HSE06 run on WMoSe4 (P-6m2) finished: theoretical band gap = 1.63 eV [experiment: Mo0.5W0.5Se2 (monolayer, P63/mmc): optical gap = 1.57 eV (monolayer, 300 K, photoluminescence)]
r2SCAN run on PtMgSe (No. 216) finished: theoretical band gap = 0.00 eV
HSE06 run on Cs2MnTe2 (Ibam) finished: theoretical band gap = 3.16 eV
HSE06 run on Nb5KO13 (No. 57) finished: theoretical band gap = 3.98 eV
HSE06 run on monoclinic cesium trichlorostannate (No. 14) finished: theoretical band gap = 3.61 eV [experiment: optical gap = 3.33 eV (at room temperature, by UV-visible absorption spectroscopy, on a powder)]
HSE06 run on Zn2BO4H (No. 4) finished: theoretical band gap = 5.03 eV [experiment: band gap = 5.33 eV (powder, 295 K, diffuse reflectance)]
HSE06 run on Bi5RbTe8 (No. 12) finished: theoretical band gap = 1.18 eV
HSE06 run on Rb2IO6N (No. 8) finished: theoretical band gap = 4.12 eV
HSE06 run on Na4CO4 (No. 121) finished: theoretical band gap = 4.53 eV
HSE06 run on Ca4SbAsO (I4mm) finished: theoretical band gap = 1.82 eV
r2SCAN run on Sb2SiO5 (No. 36) finished: theoretical band gap = 3.58 eV
r2SCAN run on ZrRb2SCl4 (No. 123) finished: theoretical band gap = 2.77 eV
HSE06 run on ThMn2Tl2Se5 (No. 12) finished: theoretical band gap = 2.18 eV
r2SCAN+rVV10 run on cubic antiperovskite BiBa3N finished: theoretical band gap = 0.07 eV
HSE06 run on RbAs4O6Br (No. 191) finished: theoretical band gap = 4.33 eV
r2SCAN+rVV10 run on Nb6BaS8 (No. 147) finished: theoretical band gap = 0.00 eV
HSE06 run on WTlKO4 (No. 62) finished: theoretical band gap = 5.08 eV
HSE06 run on Li2WO4 (P-1) finished: theoretical band gap = 4.70 eV [experiment: Li2WO4 (R-3): optical gap = 3.5 eV (indirect-transition Tauc fit, Kubelka-Munk Tauc plot)]
r2SCAN+rVV10 run on Sn8AgCs6 (No. 148) finished: theoretical band gap = 0.00 eV
HSE06 run on NbNaTeS (No. 186) finished: theoretical band gap = 0.81 eV
HSE06 run on ZnHgAsO4 (No. 2) finished: theoretical band gap = 3.33 eV
HSE06 run on Sn2NaRbO3 (No. 155) finished: theoretical band gap = 2.34 eV
an optimally tuned hybrid with spin-orbit coupling run on Cs2TlSb3O6 (C2) finished: theoretical band gap = 3.62 eV
HSE06 run on InGaS2 (R3m) finished: theoretical band gap = 1.94 eV
r2SCAN run on Na3SbSeS3 (R3m) finished: theoretical band gap = 2.15 eV
HSE06 run on Hg2P3Cl (No. 15) finished: theoretical band gap = 1.71 eV
HSE06 run on double perovskite TiCa2SiO6 finished: theoretical band gap = 4.08 eV
r2SCAN run on CsBe4B3O9 (No. 62) finished: theoretical band gap = 6.07 eV
r2SCAN run on La2Ni3Ru3B4 (P6/mmm) finished: theoretical band gap = 0.00 eV
HSE06 run on terbium oxide chloride (No. 166) (remark: 4f levels left out) finished: theoretical band gap = 5.74 eV
HSE06+D3 run on HgAgNO3 (No. 11) finished: theoretical band gap = 2.35 eV
HSE06 run on RbGeCl2F (No. 8) finished: theoretical band gap = 3.90 eV